Simulation summary

O₄TiV (Cmmm, No. 65), on the lattice of ZrTiO4; DFT-PBE; calculated bandgap 0.00 eV
α-N₄Si₃ (P31c, No. 159), -2.25% biaxial strain in the (0001) plane; GLLB-SC; calculated bandgap 7.89 eV; vs measured: unstrained N4Si3 (P31c): optical gap = 5.6 eV (powder, diffuse reflectance edge)
ordered In₀.₇₅Al₀.₂₅N (P3m1, No. 156); DFT-r2SCAN; calculated bandgap 0.50 eV
HfTi2Nb3N6 (C2/m), +2% uniaxial strain along [001], other dimensions held; DFT-PBEsol; calculated bandgap 0.00 eV